Simulation summary

Calculations on YUPt₆ (P4/mmm) with r2SCAN yield a mean interband ε″ (800–2500 nm) of 11.

With r2SCAN+U+rVV10, we obtain for BaCrCl₄ (C2/m) a V/N of 28.7 Å³ per atom.

Calculations on CaNi₄As₂ (P4₂/mnm) with r2SCAN yield an average QTAIM atomic volume of Ca of 12.0 Å^3, an average QTAIM atomic volume of Ni of 12.3 Å^3 and an average QTAIM atomic volume of As of 18.2 Å^3.

With r2SCAN, we obtain for Dy₄RhIn (F4̄3m) (remark: 4f levels left out) a theoretical bandgap of 0.00 eV.

With GW (G0W0@r2SCAN), we obtain for BaMg2O3 (Immm) a theoretical bandgap of 5.63 eV.

With r2SCAN+rVV10, we obtain for W₃MoSe₂S₆ (P3m1) a K/μ of 1.40, a longitudinal acoustic velocity of 3.91 km s⁻¹, a shear-wave speed c_s of 2.37 km s⁻¹, an average acoustic velocity of 2.62 km s⁻¹, a Debye temperature of 293 K and a minimum phonon thermal conductivity of 0.68 W/(m K).

Calculations on Ta₂Nb₃In (P4/mmm) with r2SCAN yield a Drude plasma frequency of 4.36 eV, a root-mean-square Fermi velocity of 4.14 ×10⁵ m/s, a resistivity–mean free path product (ρλ) of 11.6 ×10⁻¹⁶ Ω m², a smallest intraband plasma frequency of 3.24 eV, a maximum plasma frequency of 4.82 eV and a resistivity × MFP along the best axis of 9.81 ×10⁻¹⁶ Ω m².

Calculations on Ca₃Ni₇Al₂ (R3̄m) with r2SCAN yield a V/N of 15.0 Å³ per atom.

With r2SCAN+rVV10, we obtain for Tl₂HCl₃ (P1̄) an E_f of -0.98 eV atom⁻¹.

Calculations on MnRh₄Al₃ (I4/mmm) with r2SCAN yield a Fermi-level density of states of 0.15 per eV per atom.

With r2SCAN+rVV10, we obtain for Tl₂AuAsSe₄ (C2) an average QTAIM atomic volume of Tl of 31.3 Å^3, an average QTAIM atomic volume of Au of 25.0 Å^3, an average QTAIM atomic volume of As of 18.2 Å^3 and an average QTAIM atomic volume of Se of 30.6 Å^3.

With r2SCAN+rVV10, we obtain for SrAsS₃ (P1) a nearest-neighbour As–S distance of 2.15 Å and a nearest-neighbour Sr–S distance of 2.96 Å.

Calculations on Cs₂TlSn₂Br₇ (I4/mmm) with HSE06 yield a theoretical smallest direct band-gap energy E_g,dir of 1.44 eV, a theoretical electronic band gap E_g with SOC included of 1.21 eV and a theoretical minimum vertical band gap in the presence of SOC of 1.21 eV.

Calculations on Hf6AuIn (Pm-3) with r2SCAN yield an unscreened Drude ħω_p of 2.97 eV, a position of the lowest plasmon resonance of 15.54 eV, a plasmonic quality factor −ε_1/ε_2 at 633 nm of 0.47, a solar absorptivity of the opaque material of 35 %, a fraction of daylight transmitted by a 10-nm-thick film of 20 % and a mean interband ε″ (800–2500 nm) of 51.

With r2SCAN, we obtain for CaMg₁₅In₄ (P4/mmm) an ε_2 at 0.5 eV excluding the intraband (Drude) term of 165, an ε_2 at 0.75 eV excluding the intraband (Drude) term of 84, an ε_2 at 1 eV excluding the intraband (Drude) term of 51, an ε_2 at 1.25 eV excluding the intraband (Drude) term of 45, an ε_2 at 1.5 eV excluding the intraband (Drude) term of 36 and an ε_2 at 2 eV excluding the intraband (Drude) term of 15.

With r2SCAN+U, we obtain for LiNpCl5 (C2/c) a Np local moment of 2.86 μ_B.

Calculations on CaAg₅Sn₂ (Immm) with r2SCAN yield a Ca 3d contribution to N(E_F) in states per eV per Ca atom of 0.36, an Ag 4d contribution to N(E_F) in states per eV per Ag atom of 0.058, a Sn 5s contribution to N(E_F) in states per eV per Sn atom of 0.043 and a Sn 5p contribution to N(E_F) in states per eV per Sn atom of 0.73.

Calculations on Ho₆MnBi₂ (P6̄2m) with r2SCAN+rVV10 yield an E_f of -0.57 eV atom⁻¹.

Calculations on C10H8Cl2CuN2 (C2/c) with HSE06 yield a theoretical bandgap of 3.17 eV.

With r2SCAN+rVV10, we obtain for PdPaI6 (C2/m) an average net Bader charge per Pd atom of 0.17 e, an average net Bader charge per Pa atom of 2.11 e and an average net Bader charge per I atom of -0.38 e.

Calculations on Sc₃Te (P2₁/m) with r2SCAN yield an average net Bader charge per Sc atom of 0.56 e and an average net Bader charge per Te atom of -1.68 e.

Calculations on CaCrRhP₂ (I4̄m2) with r2SCAN yield a ρλ product along the least favorable axis of 62.6 ×10⁻¹⁶ Ω m².

Calculations on Ti₁₂NbSn₃ (Pmmm) with r2SCAN yield a Fermi-level DOS including spin-orbit effects of 0.98 per eV per atom.

As measured, Tm5Re2O12 (C2/m) has a volume of 13.16 Å³/atom (293 K, diffraction). With r2SCAN, we obtain for Tm5Re2O12 (C2/m) a V/N of 12.5 Å³ per atom.

Calculations on Mg₂Cr₃O₈ (P1̄) with r2SCAN+U yield a 3d orbital population per Cr atom (occupied states) of 3.9, an occupied Cr 3d band center relative to the valence band maximum of -3.38 eV, a 2p orbital population per O atom (occupied states) of 5.0 and an occupied O 2p band center relative to the valence band maximum of -3.54 eV.

Calculations on Ta₂Rh₃Pt₃ (Pmmm) with r2SCAN yield a 5d orbital population per Ta atom (occupied states) of 3.7, a mean energy of the filled tantalum 5d states measured from the Fermi level of -3.92 eV, a 4d orbital population per Rh atom (occupied states) of 8.3, a mean energy of the filled rhodium 4d states measured from the Fermi level of -3.11 eV, a 5d orbital population per Pt atom (occupied states) of 8.9 and a mean energy of the filled platinum 5d states measured from the Fermi level of -4.27 eV.

With r2SCAN, we obtain for ScAu₄Zn₆ (P6̄m2) an average QTAIM atomic volume of Sc of 12.6 Å^3, an average QTAIM atomic volume of Au of 23.8 Å^3 and an average QTAIM atomic volume of Zn of 13.5 Å^3.

With r2SCAN, we obtain for CsHgBeF6 (C2) a maximum spin moment within an atomic sphere of 0.30 μ_B.

With r2SCAN, we obtain for VCrFeAl (F4̄3m) (remark: metallic, and in good metals electrons carry most of the heat) a K/μ of 1.56, a longitudinal acoustic velocity of 6.97 km s⁻¹, a shear-wave speed c_s of 4.09 km s⁻¹, an average acoustic velocity of 4.54 km s⁻¹, a Debye temperature of 583 K and a minimum phonon thermal conductivity of 1.6 W/(m K).

With r2SCAN, we obtain for Zn₄Ga₉Al₁₁ (Cmmm) a Zn 3d contribution to N(E_F) in states per eV per Zn atom of 0.015, a Ga 4s contribution to N(E_F) in states per eV per Ga atom of 0.099, a Ga 4p contribution to N(E_F) in states per eV per Ga atom of 0.26 and an Al 3p contribution to N(E_F) in states per eV per Al atom of 0.22.

Calculations on RbTl₂UCl₆ (R3) with r2SCAN+U yield a m_e* of 1.50 m_0.

Calculations on Hf3Ir2AuAl3 (P-62m) with r2SCAN yield a magnitude of the Al quadrupole coupling constant of 7.70 MHz and a highest-frequency Al NQR line of 2.12 MHz.